First-principles data

Mo2CuIn8 (P4/mmm, No. 123) / DFT-r2SCAN / volume 24 Å^3/atom
NaGaSb2 (P-421m, No. 113) / r²SCAN+rVV10 / volume 32 Å^3/atom
Re4Co3Ru (P-6m2, No. 187) / DFT-r2SCAN / volume 13 Å^3/atom
Ge2SiAs (R-3m, No. 166) / r²SCAN+D4 / volume 23 Å^3/atom
CsTi3Te3 (P63/m) / r²SCAN+rVV10 / volume 31 Å^3/atom
ordered PbCd0.5Zn1.5WO6 (I41/acd, No. 142) / r²SCAN+U / volume 13 Å^3/atom
Y2ScRu2 (C2/c) / DFT-PBEsol / volume 21 Å^3/atom
ordered WTe0.5Se0.5S (Cm, No. 8) / r²SCAN+rVV10 / volume 21 Å^3/atom
GaGeTe (R-3m) / r²SCAN+rVV10 / volume 28 Å^3/atom
WSi4As2P4 (P21/m) / rev-vdW-DF2 / volume 20 Å^3/atom
VO2 (P42nm, No. 102) / DFT-r2SCAN / volume 10 Å^3/atom [experiment: VO2 (P21/c): volume 9.79 Å³/atom (diffraction)]
Ca2FeMo3O12 (I41/a) / DFT-r2SCAN / volume 12 Å^3/atom
Cu2MgHfO4 (C2/m, No. 12) / r²SCAN+U / volume 13 Å^3/atom
Sb2Se3 (Pnma, No. 62) / HSE06+D3 / volume 26 Å^3/atom [experiment: volume 26.92 Å³/atom (diffraction)]
AlSi3C3N (P3m1, No. 156) / DFT-HSE06 / volume 10 Å^3/atom
NbVO5 (Pnma, No. 62) / DFT-r2SCAN / volume 16 Å^3/atom
Be3TiN3 (P63/mmc, No. 194) / DFT-r2SCAN / volume 8 Å^3/atom
InSb / r²SCAN+rVV10 / volume 35 Å^3/atom [experiment: volume 33.98 Å³/atom (diffraction)]
RbCu2NbTe4 (Ama2) / r²SCAN+rVV10 / volume 31 Å^3/atom
Ti4Pd (I4/mmm, No. 139) / DFT-r2SCAN / volume 17 Å^3/atom
αII-VO(PO4) / r²SCAN+U / volume 11 Å^3/atom [experiment: VO(PO4) (Pnma): volume 11.87 Å³/atom (diffraction)]
Gd2Y2O4TeCl2 (I4/mmm, No. 139) / DFT-r2SCAN / volume 18 Å^3/atom
Al2WO6 (P-31m, No. 162) / DFT-r2SCAN / volume 9 Å^3/atom
Ir5Se8 (C2/m, No. 12) / r²SCAN+rVV10 / volume 20 Å^3/atom
HgSiSe3 (C2221) / DFT-r2SCAN / volume 28 Å^3/atom
Cs2AuPO4 (C2/m, No. 12) / DFT-r2SCAN / volume 25 Å^3/atom
LuBO3 (Cmcm, No. 63) / DFT-r2SCAN / volume 10 Å^3/atom [experiment: LuBO3 (R-3c): volume 11.31 Å³/atom (diffraction)]
NaPb2Mn2V3O12 (I41/acd, No. 142) / r²SCAN+U / volume 13 Å^3/atom
Ga2Te5 (P4/mcc, No. 124) / r²SCAN+rVV10 / volume 32 Å^3/atom
NaIn2S3 (P-3m1, No. 164) / DFT-r2SCAN / volume 21 Å^3/atom
Mg14GeO13 (R-3m, No. 166) / DFT-r2SCAN / volume 10 Å^3/atom
Ca3LaTi4N8 (Cmm2, No. 35) / DFT-r2SCAN / volume 13 Å^3/atom